tantalum nickel selenide Ta2NiSe5 [Cmcm], axes a < b < c | DFT (r2SCAN) (remark: without dispersion, so weakly bound layers or chains may lie too far apart) | unit-cell parameter a 3.521 angstrom | b lattice parameter 13.449 angstrom | c-axis lattice parameter 15.727 angstrom
titanium silicide TiSi2 [Fddd], axes a < b < c | DFT (r2SCAN) | unit-cell parameter a 4.779 angstrom | b lattice parameter 8.227 angstrom | c-axis lattice parameter 8.523 angstrom; vs measured: a = 4.8, b = 8.268, c = 8.552 Å (diffraction, on the paper's own axes)